Simulation summary

SnTe₂ [I-42d, tetragonal] by HSE06+D3 → energy of formation -0.11 eV per atom
CrTiTaO6 [P-421m] by r2SCAN+U → density 6.47 g/cm³, energy above competing phases -1 meV/atom
Sc₅O [C2/c, monoclinic] by r2SCAN → ratio of the second-greatest to the greatest of the three principal plasma energies 0.80, share of sunlight that a flat surface absorbs 48 %, transmittance of daylight through a film 10 nm thick 31 %, plasmonic quality −ε1/ε2 at 633 nm 0.00, reflectance at 633 nm 48 %, contrast of the reflectance between polarisations at 633 nm 2 points
(1 0 5)-oriented PrNi₂Sn₂ surface [I4/mmm, tetragonal], spin polarization neglected by r2SCAN+rVV10 → surface energy 1.14 J/m²
CaGaP [Cmcm], (010) surface by r2SCAN → surface energy 0.57 J/m²
IrN₂ [P2₁/c, monoclinic] by Boltzmann equation in the hybrid HSE06 → share of the lattice thermal conductivity that is tunnelling between modes at 300 K by the Boltzmann equation in HSE06 0.05 %, ratio of the best direction's lattice thermal conductivity to the worst's at 300 K by the Boltzmann equation in HSE06 1.22, lattice thermal conductivity in its worst direction at 300 K by the Boltzmann equation in HSE06 163.54 W/(m K), mean width of the phonons, as a share of their frequency, at 300 K by the Boltzmann equation in HSE06 0.19 %, mean lattice thermal conductivity in HSE06 at 300 K 180.6 W/(m K)
β-VO(SO₄) by HSE06 (remark: without scattering by spins) → lattice thermal conductivity along a at 300 K by the Boltzmann equation in HSE06 3.31 W/(m K), lattice thermal conductivity along b at 300 K by the Boltzmann equation in HSE06 4.70 W/(m K), lattice thermal conductivity along c at 300 K by the Boltzmann equation in HSE06 2.79 W/(m K), mean lattice thermal conductivity with one isotope of each element at 300 K by the Boltzmann equation in HSE06 3.63 W/(m K), lattice thermal conductivity in its best direction at 300 K by the Boltzmann equation in HSE06 4.70 W/(m K)
In₂HfS₃ [P2₁/m, monoclinic] by HSE06 → net moment 0.00 μB per atom
Ca₂BiScO₆ [P2₁/c, monoclinic] by strained cells' stresses (r2SCAN) → longitudinal modulus, as AMSET was given it 253 GPa
YMn₄Al₈ [I4/mmm, tetragonal] by r2SCAN+DMFT at 600 K with a fixed double counting, paramagnetic, with an assumed rate for phonons → resistivity at 600 K by DMFT 99 μΩ cm
ordered CuGaSe₀.₅S₁.₅ [C2, monoclinic] by HSE06 → theoretical least direct gap 1.94 eV, density 4.65 g/cm³, energy above competing phases 5 meV/atom [observed: CuGaSe0.5S1.5 (alloy, I-42d): band gap = 2.29 eV (experimental value quoted from Samanta)]
La4Ni3O8 [I4/mmm] by Boltzmann equation in r2SCAN+U → share of the lattice thermal conductivity that is tunnelling between modes at 300 K by the Boltzmann equation in r2SCAN+U 9.07 %, mean width of the phonons, as a share of their frequency, at 300 K by the Boltzmann equation in r2SCAN+U 2.93 %
(1 0 1)-oriented La₆ZnSi₂ surface [Immm, orthorhombic] by r2SCAN → work function 3.05 eV
Ga₈O₅(BO₄)(BO₃)₃ [Cm, monoclinic] by HSE06 → theoretical band gap 4.80 eV [observed: Ga8O5(BO4)(BO3)3 (C2/m): band gap = 4.46 eV (powder, hydrothermal synthesis)]
ZnGeTeO₆ [P312, trigonal] by HSE06 → theoretical band gap 4.01 eV
pyrite-type MgSe₂ [Pa-3, cubic], temperature: 300, mass of: Mg, mass: 60.0 by Boltzmann equation in r2SCAN, with Mg's mass set to 60 → share of the lattice thermal conductivity that is tunnelling between modes at 300 K by the Boltzmann equation in r2SCAN, with one element's mass changed 4.41 %, share of the heat-carrying phonons' scattering that is by four-phonon collisions at 300 K by the Boltzmann equation in r2SCAN, with one element's mass changed 8.0 %, free path beyond which half of the heat is carried at 300 K by the Boltzmann equation in r2SCAN, with one element's mass changed 32.5 nm, lattice thermal conductivity along a at 300 K by the Boltzmann equation in r2SCAN, with one element's mass changed 4.60 W/(m K), lattice thermal conductivity along b at 300 K by the Boltzmann equation in r2SCAN, with one element's mass changed 4.60 W/(m K), lattice thermal conductivity along c at 300 K by the Boltzmann equation in r2SCAN, with one element's mass changed 4.60 W/(m K)